GGA-PBE predicts that a calcium atom occupying an yttrium lattice site ($\mathrm{Ca_{Y}}$) in C$_{4}$KY [C2/m] (1 in 6) has a unit-cell parameter a of 8.281 Å, a b lattice parameter of 3.901 Å, a cell length c of 7.659 Å, a doped-site bond distance d$_{avg}$, averaged over the 6 nearest neighbours of 2.664 Å and a volumetric strain based on volume per atom of 1.113 %.

PBE+D3(BJ) predicts that a bismuth atom occupying a tin lattice site ($\mathrm{Bi_{Sn}}$) (next to 3 Se and 3 Te) in S$_{2}$SeSn$_{2}$Te [P3m1] (under -0.75% of biaxial strain in the (0001) plane (on the ordered crystal's own axes), 12.5% Bi) has a unit-cell parameter a of 3.764 Å, a cell length c of 12.37 Å, a doped-site bond distance d$_{avg}$, averaged over the 6 nearest neighbours of 2.937 Å and a volumetric strain based on volume per atom of 1.310 %.

GGA-PBE gives AgAl$_{3}$Li$_{2}$O$_{6}$ [C2/m] a unit-cell parameter a of 10.66 Å, a b lattice parameter of 2.874 Å and a cell length c of 8.524 Å.

GGA-PBEsol predicts that an arsenic atom occupying a tellurium lattice site ($\mathrm{As_{Te}}$) in BiSeTeTl [R3m] (1 in 7) has a unit-cell parameter a of 4.346 Å, a cell length c of 22.45 Å, a doped-site bond distance d$_{avg}$, averaged over the 6 nearest neighbours of 3.056 Å and a volumetric strain based on volume per atom of -3.122 %.

rev-vdW-DF2 gives PbBr2 [P63mc] a unit-cell parameter a of 4.423 Å, a cell length c of 12.60 Å, a mass density of 5.708 g cm⁻³, an average nearest-neighbor distance of 3.058 Å and an average interlayer spacing of 6.300 Å. Experimentally, PbBr2 (Pnma) has a density of 6.66 g/cm³ (given as specific gravity).

r²SCAN predicts that Cd$_{3}$SSe$_{2}$ [I-4m2] has a unit-cell parameter a of 4.283 Å, a cell length c of 18.13 Å, a mass density of 5.265 g cm⁻³, an average nearest-neighbor distance of 2.607 Å and a minimum distance between any two atoms of 2.565 Å.

GGA-PBE predicts that Cs$_{2}$Na$_{2}$STe [P4mm] has a unit-cell parameter a of 5.085 Å and a cell length c of 8.391 Å.

r²SCAN gives a phosphorus atom occupying a silicon lattice site ($\mathrm{P_{Si}}$) (site 4 of 7) in ordered Ge$_{0.125}$Si$_{0.875}$ [Pm] (3.57% P) a unit-cell parameter a of 6.330 Å, a b lattice parameter of 3.869 Å, a cell length c of 6.622 Å, a doped-site bond distance d$_{avg}$, averaged over the 4 nearest neighbours of 2.345 Å and a volumetric strain based on volume per atom of -0.597 %.

GGA-PBE gives NaBi [P4/mmm] a unit-cell parameter a of 3.454 Å, a cell length c of 4.870 Å, a mass density of 6.629 g cm⁻³, an average nearest-neighbor distance of 3.449 Å and a minimum distance between any two atoms of 3.449 Å. As measured, NaBi (P4/mmm) has a = 3.46, c = 4.8 Å (powder) and a density of 6.65 g/cm³ (X-ray).

r²SCAN gives C$_{2}$NbZr [R-3m] a unit-cell parameter a of 3.240 Å and a cell length c of 15.94 Å.

GGA-PBE predicts that V substituting for Cr in LaCrSb3 [Pbcm] (12.5% V) has a unit-cell parameter a of 13.38 Å, a b lattice parameter of 6.289 Å, a cell length c of 6.172 Å, a doped-site bond distance d$_{avg}$, averaged over the 8 nearest neighbours of 2.823 Å and a volumetric strain based on volume per atom of 0.120 %.

r²SCAN gives ordered Mg$_{0.2}$Zn$_{0.8}$O [I4/mmm] a unit-cell parameter a of 3.010 Å and a cell length c of 21.28 Å.

GGA-PBEsol predicts that a gold atom occupying a cobalt lattice site ($\mathrm{Au_{Co}}$) in CoHfNiSi$_{2}$ [C2/m] (1 in 6) has a unit-cell parameter a of 10.38 Å, a b lattice parameter of 3.723 Å, a cell length c of 7.436 Å, a doped-site bond distance d$_{avg}$, averaged over the 4 nearest neighbours of 2.393 Å and a volumetric strain based on volume per atom of 2.380 %.

PBE+D3(BJ) gives a chlorine atom occupying a selenium lattice site ($\mathrm{Cl_{Se}}$) (next to 2 Ti and 1 Zr) in Se$_{2}$Te$_{2}$TiZr [Pm] (1 in 8) a unit-cell parameter a of 6.270 Å, a b lattice parameter of 3.687 Å, a cell length c of 6.387 Å, a doped-site bond distance d$_{avg}$, averaged over the 3 nearest neighbours of 2.611 Å and a volumetric strain based on volume per atom of 0.308 %.

GGA-PBEsol gives BiO$_{4}$Se$_{2}$Y$_{3}$ [Amm2] a unit-cell parameter a of 5.385 Å, a b lattice parameter of 5.389 Å, a cell length c of 11.97 Å, a mass density of 6.669 g cm⁻³, an average nearest-neighbor distance of 2.417 Å and a mean bond length at the Se site for 20-fold coordination of 3.485 Å.

GGA-PBEsol gives CN$_{2}$Nb$_{2}$Zr [I4/mmm] a unit-cell parameter a of 3.171 Å, a cell length c of 13.32 Å, a mass density of 7.862 g cm⁻³, an average nearest-neighbor distance of 2.198 Å and a minimum distance between any two atoms of 2.160 Å.

r²SCAN predicts that the In_Mo defect in Nb₂MoCN₂ [P6̄m2] (1 in 4) has a unit-cell parameter a of 2.982 Å, a cell length c of 8.587 Å, a doped-site bond distance d$_{avg}$, averaged over the 6 nearest neighbours of 2.298 Å and a volumetric strain based on volume per atom of 2.132 %.

GGA-PBE gives As substituting for Si (next to 4 Si) in Si3Sn [P-4m2] (under +1.6% of biaxial strain in the (001) plane, 1 in 24) a unit-cell parameter a of 4.128 Å, a cell length c of 5.713 Å, a doped-site bond distance d$_{avg}$, averaged over the 4 nearest neighbours of 2.514 Å and a volumetric strain based on volume per atom of -0.122 %.

GGA-PBEsol predicts that a phosphorus atom occupying a germanium lattice site ($\mathrm{P_{Ge}}$) (3-fold site) in C$_{4}$Ge$_{2}$Si$_{5}$Sn [P3m1] (12.5% P) has a unit-cell parameter a of 3.354 Å, a cell length c of 17.46 Å, a doped-site bond distance d$_{avg}$, averaged over the 3 nearest neighbours of 2.177 Å and a volumetric strain based on volume per atom of 0.372 %.

r²SCAN predicts that Ga2NAs [Cm] has a unit-cell parameter a of 13.33 Å, a b lattice parameter of 3.598 Å and a cell length c of 12.36 Å.

r²SCAN predicts that a phosphorus atom occupying a tellurium lattice site ($\mathrm{P_{Te}}$) in pyrite-type rhodium ditelluride (1 in 16) has a unit-cell parameter a of 6.453 Å, a doped-site bond distance d$_{avg}$, averaged over the 4 nearest neighbours of 2.513 Å and a volumetric strain based on volume per atom of -2.242 %.

GGA-PBE gives a germanium atom occupying an aluminum lattice site ($\mathrm{Ge_{Al}}$) (site 2 of 2) in Al$_{2}$GaInN$_{4}$ [Pm] (1 in 8) a unit-cell parameter a of 5.346 Å, a b lattice parameter of 3.256 Å, a cell length c of 5.682 Å, a doped-site bond distance d$_{avg}$, averaged over the 4 nearest neighbours of 1.950 Å and a volumetric strain based on volume per atom of 1.460 %.

r²SCAN gives HfO$_{4}$V [P2$_{1}$] a unit-cell parameter a of 4.915 Å, a b lattice parameter of 5.012 Å and a cell length c of 5.115 Å.

r²SCAN predicts that an arsenic atom occupying a sulfur lattice site ($\mathrm{As_{S}}$) in a sheet of Hf$_{3}$SSe$_{5}$ (1 in 4) has a unit-cell parameter a of 6.468 Å, an out-of-plane distance between the outermost atoms of 3.199 Å, a doped-site bond distance d$_{avg}$, averaged over the 3 nearest neighbours of 2.626 Å and a per-atom area change ΔA/A$_{0}$ of -0.526 %.